Q: What does GLLB-SC give for BaSr₂Ca₂Si₂N₆ (C2/c)?
A: The calculated Eg,dir − Eg (GLLB-SC) is 0.07 eV.

Task: estimate the r²SCAN+D4 result for Lu3C (P-3m1).
Answer: ⟨γ⟩_Wulff 1.26 J/m², area fraction of the dominant facet family in the Wulff shape 32 %, flatness of the equilibrium crystal shape 1.19, crystal elongation from the Wulff construction 1 and formation energy of a 5 nm nanoparticle -0.105 eV/atom

Q: What does DD-r²SCANH with spin-orbit coupling give for KHg4Ga5Se6S6 (P1)?
A: The calculated Eg is 2.3 eV.

Task: estimate the r²SCAN result for ordered Ga₀.₂Al₀.₈N (I-4).
Answer: ρ 3.88 g/cm³, E_compound − E_competing phases 20 meV/atom and E_coh 5.53 eV/atom

Task: estimate the r²SCAN result for Hf₃ReSi₃ (Cmcm).
Answer: calculated Eg 0.0 eV

Task: estimate the r²SCAN result for PdSn₂ (I4/mcm).
Answer: calculated Eg 0.0 eV
In the lab, PdSn2 (I41/acd) shows a band gap of 0 eV (a metal, no gap).

Q: What does r²SCAN+rVV10 give for Na₃TaSe₄ (I-43m)?
A: The ΔEf is -1.1 eV/atom.

Q: What does r²SCAN+U give for Mg₃₀CdFeO₃₂ (P4/mmm)?
A: The calculated band gap with SOC is 3.09 eV.

Q: What does HSE give for TlAlO₂ (R-3m)?
A: The calculated Eg is 0.0 eV.

Task: estimate the r²SCAN result for Ga₂Si₂O₇ (C2/m).
Answer: high-frequency dielectric constant ε∞ (r2SCAN) 3.22

Task: estimate the RPA, on RPBE's structures result for the (001) facet of Ta₂NbHg (P4/nmm) (sites: 1).
Answer: adsorption energy ΔE_ads of H at the random-phase approximation (RPA) level 0.10 eV

Task: estimate the r²SCAN result for the (01-11) surface of NiCu2Al3 (P-3m1) (no spin).
Answer: work function 4.6 eV